- LaPdGa2Si [No. 107]: HSE computed band gap 0.0 eV
- Ir2CuPtAl4 [No. 21]: HSE formation energy -0.9 eV/atom
- Si3O4 [Pbam]: GGA-PBEsol density of states within about 0.4 eV of the Fermi level 0.086 states/eV per atom
- AgCd2GaTe4 [No. 121], +1% biaxial strain in the (001) plane: HSE lattice constant a 6.541 Å, lattice constant c 12.47 Å, density 5.684 g/cm³, mean distance to the nearest neighbour 2.719 Å, shortest distance from Ag to its first shell of neighbours 2.837 Å, longest distance from Ag to its first shell of neighbours 2.837 Å
- BaTiF6 [No. 166], -1.2% uniaxial strain along [11-20]: GGA-PBEsol volume 14 Å³/atom
- GeSbAs2 [No. 8]: GGA-PBEsol density 6.346 g/cm³, mean distance to the nearest neighbour 2.568 Å, lattice constant a 7.408 Å, lattice constant b 3.859 Å, lattice constant c 6.729 Å, β of the conventional cell 110.5 °
- Fr2RbBiH2F4 [No. 139]: HSE highest zone-centre vibration of the computed cell 1239 cm⁻¹
- MgCd2SeSTe [No. 8], +1% biaxial strain in the (001) plane: vdW-DF2 energy relative to the unstrained cell 0.852 meV/atom, mean in-plane stress, positive in tension 0.489 GPa
- NbOI2 [No. 12]: rVV10 computed band gap 0.7 eV; vs measured: NbOI2 (C2): optical gap 1.74 eV (nanostructure, 100 nm, optical absorption)
- PdAuNiSn2 [P3m1]: r²SCAN lattice constant a 4.390 Å, lattice constant c 5.494 Å, density 10.85 g/cm³, mean distance to the nearest neighbour 2.654 Å
- HgCdZn6Se8 [No. 111]: r²SCAN hole mass (harmonic mean over directions) 0.255 m_e
- CaMgVI6 [No. 149]: HSE06+D3 net magnetic moment 0.3 μB/atom
- Ba2CuO3 [No. 71], +1% uniaxial strain along [001]: HSE03 density of states within about 0.2 eV of the Fermi level 0.096 states/eV per atom, energy relative to the unstrained cell 0.613 meV/atom, uniaxial stress, positive in tension 1.077 GPa
- NaMg2InSe4 [I-42m]: vdW-DF3-opt2 formation energy -1.0 eV/atom
- MgH4O2Br2 [No. 12]: GGA-PBEsol (remark: without LO-TO splitting) highest zone-center phonon frequency 3389 cm-1
- ScPtPdIn [F-43m], -2.4% biaxial strain in the (111) plane: r²SCAN lowest optical phonon at the zone centre (negative if imaginary) 75.47 cm⁻¹
- MgSn2HgSe4 [No. 10]: GGA-PBEsol lattice constant a 7.004 Å, lattice constant b 4.079 Å, lattice constant c 7.188 Å, density 6.709 g/cm³, mean distance to the nearest neighbour 2.833 Å, β of the conventional cell 110.3 °
- Hf2MoN3 [No. 71]: HSE (remark: without LO-TO splitting) highest zone-center phonon frequency 592 cm-1
- Mg2Ga2S5 [No. 164]: r²SCAN+rVV10 (remark: doubtful: it includes the strain energy of another functional's geometry) formation energy -1.3 eV/atom
- RbKLi2Se2 [P4mm]: DFT-LDA static dielectric constant 8
- Ba4ZnCd3Sn4 [No. 44]: r²SCAN+SOC (remark: doubtful: it includes the strain energy of another functional's geometry) energy of mixing from BaZnSn and BaCdSn in the P63/mmc structure 5.715 meV/atom
- Ag2Ga2S3Te [No. 5]: r²SCAN computed smallest direct gap 1.333 eV
- Mn2P [No. 140]: r²SCAN volume 11 Å³/atom; vs measured: Mn2P (P-62m): volume 12.26 Å³/atom (diffraction)
- WMoIrPt [Pmmm]: r²SCAN transverse speed of sound in a polycrystal 3.190 km/s, elastic Debye temperature 427.6 K
- LaInO [No. 129]: r²SCAN density of states within about 0.4 eV of the Fermi level 0.408 states/eV per atom
- Ga3AlAsSb3 [Pmm2]: GGA-PBEsol bulk modulus 56 GPa
- CaMnSiCO6 [No. 146]: HSE net magnetic moment 0.5 μB/atom
- Y3Al [No. 221]: HSE12s computed band gap 0.0 eV
- BaP [No. 187]: HSE (remark: doubtful: it includes the strain energy of another functional's geometry) formation energy -1.1 eV/atom
- CsVBr6 [No. 12]: HSE volume 39 Å³/atom
- NaAcPb2S4 [No. 139]: mTASK hole mass (harmonic mean over directions) 0.191 m_e
- Sc3As2S [No. 71], at 15 GPa: HSE computed band gap 0.0 eV